First-principles data

With evGW0@r²SCAN, we obtain for Ag₂Se (silver selenide) (space group Cmcm, #63) a calculated E_gap of 1.2 eV. Experimentally, Ag2Se (phase not stated) has a band gap of 0.15 eV (298 K, direct). With HSEsol, we obtain for Ca2AsI (space group R-3m) (on the lattice of Ca2PI) a calculated E_gap of 1.9 eV. Calculations on Ag3PS4 (space group Pmn21) with r²SCAN yield a calculated E_gap of 1.5 eV. As measured, it has a band gap of 2.43 eV (powder, diffuse reflectance). With HSE, we obtain for ScTi5 (space group P-62m) (on the lattice of ScHf5) a calculated E_gap of 0.0 eV. With GLLB-SC, we obtain for cubic Na₃Sb (space group Fm3̄m, #225) (ε_biax = +2.25% in the (001) plane, all other strains zero) a calculated E_gap of 1.9 eV. In experiments on unstrained Na3Sb (α, P63/mmc), the band gap is 1.1 eV. With HSE, we obtain for Ru₃Mo₃N₄ (ruthenium molybdenum nitride) (space group P4mm, #99) (lattice fixed to that of Nb₃Mo₃N₄) a calculated E_gap of 0.0 eV. Calculations on CaLaS₂ (calcium lanthanum sulfide) (space group R3̄m, #166) (lattice fixed to that of CaYS₂) with SCAN yield a calculated E_gap of 0.0 eV. With PBEsol0, we obtain for LaAuO₃ (lanthanum gold oxide) (space group P2₁/m, #11) a calculated E_gap of 4.0 eV. Calculations on B2 N1 P1 (space group Pmn2₁, #31) ([100]–[010] shear strain: +5.4%) with HSE yield a calculated E_gap of 0.7 eV. Calculations on intermetallic MgTiIrIn (space group F4̄3m, #216) with r²SCANh yield a calculated E_gap of 1.5 eV. With LDA, we obtain for K2TeBr4I2 (space group I4/mmm) a calculated E_gap of 1.5 eV. With HSE, we obtain for C1 N1 Nb1 Ta1 (space group P3̄m1, #164) a calculated E_gap of 0.0 eV. Calculations on Al1 B2 N3 (space group Cm, #8) (-1% (001) biaxial strain) with PBEsol0 yield a calculated E_gap of 4.7 eV. Calculations on LiSn₂I₅ (lithium tin iodide) (space group C2, #5) with GLLB-SC yield a calculated E_gap of 2.1 eV. Calculations on NbWMo2Si8 (space group Pmmm) with HSE yield a calculated E_gap of 0.0 eV. Calculations on intermetallic Li₅Cd₄ (space group P3̄m1, #164) (lattice fixed to that of Li₅In₄) with AM05 yield a calculated E_gap of 0.0 eV. With HSE, we obtain for intermetallic Ag₃In (space group P6̄m2, #187) a calculated E_gap of 0.0 eV. With GGA-PBEsol, we obtain for As1 In4 N2 P1 (space group Pm, #6) ([010]–[001] shear strain: +4.5%) a calculated E_gap of 0.0 eV. Calculations on ordered ZnS₀.₅Se₀.₂₅Te₀.₂₅ (space group P4̄m2, #115) with DD-r²SCANH+SOC yield a calculated E_gap of 2.3 eV. With r²SCAN, we obtain for NaIrTe₂ (sodium iridium telluride) (space group P6₃/mmc, #194) a calculated E_gap of 0.7 eV. Calculations on Ba₂AuAs (barium gold arsenide) (space group R3̄m, #166) with GGA-PBEsol yield a calculated E_gap of 0.6 eV. With PBEsol+DMFT, we obtain for CrV₂ScN (chromium vanadium scandium nitride) (space group P4/mmm, #123) a calculated E_gap of 0.0 eV. With r²SCAN, we obtain for Mg₄HgZnTe₆ (magnesium mercury zinc telluride) (space group P3m1, #156) (lattice fixed to that of Cd₄HgZnTe₆) a calculated E_gap of 1.0 eV. With MVS, we obtain for DyIrSi₃ (dysprosium iridium silicide) (space group I4mm, #107) (+2% strain along [100], no Poisson relaxation) a calculated E_gap of 0.0 eV. Calculations on ordered Ga₀.₂₅Al₀.₇₅P₀.₂₅As₀.₇₅ (space group Amm2, #38) with HSE yield a calculated E_gap of 2.0 eV. With HSE, we obtain for La2Ti2GeO9 (space group C2/m) a calculated E_gap of 4.4 eV. Calculations on As1 Na2 O8 P1 Sr2 (space group Amm2, #38) with AM05 yield a calculated E_gap of 3.8 eV. With HSE, we obtain for ordered CdS₀.₂Se₀.₈ (space group I4/mmm, #139) a calculated E_gap of 0.4 eV. With HSE, we obtain for intermetallic ScRh₂Pt (space group P4/mmm, #123) a calculated E_gap of 0.0 eV. Calculations on HgF₂ (mercury fluoride) (space group Fm3̄m, #225) with HSE (remark: doubtful: two programs disagree under PBEsol) yield a calculated E_gap of 2.9 eV. With vdW-DF, we obtain for BaLu₂O₄ (barium lutetium oxide) (space group Cmcm, #63) a calculated E_gap of 2.9 eV. With revTPSS, we obtain for intermetallic W₂Cr₃Mo (space group Amm2, #38) a calculated E_gap of 0.0 eV.